Computed values

| crystal | symmetry | system | theory | remark | result | measured |
|---|---|---|---|---|---|---|
| monoclinic TlRbLi2TeSe | Pm | -1.5% biaxial strain in the (001) plane | DFT-PBEsol | doubtful | conduction-band effective mass 0.39 m_e | - |
| tetragonal ScTiCu4Ga2 | P4/mmm | - | rMS-RPBEl | doubtful: it includes the strain energy of another functional's geometry | formation energy from the elements -0.15 eV per atom | - |
| orthorhombic ordered VS0.5Se1.5 | Pmn2_1 | - | rev-vdW-DF2 | - | magnetic moment per atom 0.16 μB per atom | - |
| AgCd2AlTe4 | I-42m | - | TPSSh | - | calculated minimum vertical band gap 1.642 eV | - |
| HfNb3In2 | P1 | -1% biaxial strain in the (001) plane | SevenNet-l3i5 (machine-learned potential) | - | strain-induced change in total energy 1.730 meV/atom; mean biaxial stress (tension positive) -1.380 GPa | - |
| monoclinic Fe2Pd5Ni3 | C2/m | - | DFT-PBEsol | - | DOS near EF (about ±0.2 eV) 0.964 states/eV per atom; near-EF spin polarization -67.43 %; largest local spin magnetic moment μ_spin 3.018 μB | - |
| Ag2O3 | Fdd2 | -1% biaxial strain in the (100) plane | DFT-r2SCAN | - | a-axis lattice constant 10.59 Å; lattice constant b 12.79 Å; unit cell dimension c 3.644 Å; calculated density 7.100 g/cm³; mean nearest-neighbour distance 1.982 Å; shortest bond length from Ag to its first coordination sphere 1.962 Å | Ag2O3 (Fdd2): a = 10.49, b = 12.869, c = 3.664 Å (diffraction, on the paper's own axes); unstrained Ag2O3 (Fdd2): density 7.084 g/cm³ |
| monoclinic Ti4Si2SnPb | P2/m | - | MACE-MPA-0 (machine-learned potential) | - | bulk elastic modulus 75 GPa | - |
| tetragonal RuCu5 | P4/mmm | - | PET-OMAD-S (machine-learned potential) | - | second-order elastic constant C44 88.90 GPa; νH 0.359; polycrystalline P-wave velocity 4.991 km/s; polycrystalline transverse sound velocity 2.341 km/s; Debye temperature ΘD from the average sound velocity 345.0 K | - |
| orthorhombic InGa2P2Sb | Imm2 | - | DFT-r2SCAN | - | distance from Sb to its farthest first-shell neighbor 2.752 Å | - |
| Cd6MgZnS6Se2 | Fmm2 | +3.6% biaxial strain in the (010) plane, other dimensions held | DFT-r2SCAN | - | hole eff. mass (directional harmonic avg.) 0.400 m_e; mean biaxial stress (tension positive) 4.231 GPa | - |
| monoclinic InCr5S8 | C2/m | - | DFT-HSE06 | - | largest local spin magnetic moment μ_spin 3.034 μB | - |
| ZrMn2Zn3 | P4/mmm | -3% biaxial strain in the (001) plane | PBEsol+DMFT | - | largest paramagnetic-state d-shell local moment at long times 3.314 μB; largest instantaneous d-shell magnetic moment 3.481 μB | - |
| rhombohedral Pt2PdNi4 | R3m | no spin | DFT-PBEsol | - | a-axis lattice constant 2.647 Å; unit cell dimension c 43.50 Å; calculated density 13.80 g/cm³; mean nearest-neighbour distance 2.510 Å | - |
| cubic Cs2ZrI6 | Fm-3m | - | DFT-r2SCAN | - | formation energy from the elements -1.64 eV per atom | - |
| cubic MoCl3 | Pm-3m | at 1.5 GPa | WC | - | DOS near EF (about ±0.2 eV) 1.175 states/eV per atom; mean Fermi velocity ⟨vF⟩ 3.953 10⁵ m/s | - |
| LaBiGeN2O2 | P3m1 | - | DFT-PBEsol | - | wavenumber of the lowest-lying optical phonon at the Brillouin zone centre (negative if imaginary) 66.86 cm^-1; direction-averaged optical dielectric constant 6.782; orientationally averaged refractive index in the long-wavelength limit 2.604 | - |
| cubic KIn6 | Pm-3m | - | N12 | without LO-TO splitting | highest phonon wavenumber at q = 0 (without LO–TO splitting) 229 cm^-1 | - |
| HfIr5Al4 | P4/mmm | - | M06-SX | - | DOS near EF (about ±0.2 eV) 0.107 states/eV per atom | - |
| tetragonal VZn5Ag2 | I4/mmm | - | DFT-PBEsol | - | cell volume per atom 14.4 A^3/atom | - |
| tetragonal CsRb2MnO4 | I-42m | - | DFT (LDA) | - | magnetic moment per atom 0.25 μB per atom | - |
| BaSrLaTaO6 | Cm | +3% uniaxial strain along [001], other dimensions held | sX-LDA | - | calculated minimum vertical band gap 4.878 eV | - |
| ZrRuSi | P-62m | +4.5% uniaxial strain along [11-20] | DFT-r2SCAN | - | index of refraction at 193 nm 1.927; imaginary refractive index (193 nm) 1.883 | - |
| TiMo3S2Te6 | P3m1 | at 4.5 GPa | M06-SX | - | calculated band gap Eg 0.00 eV | - |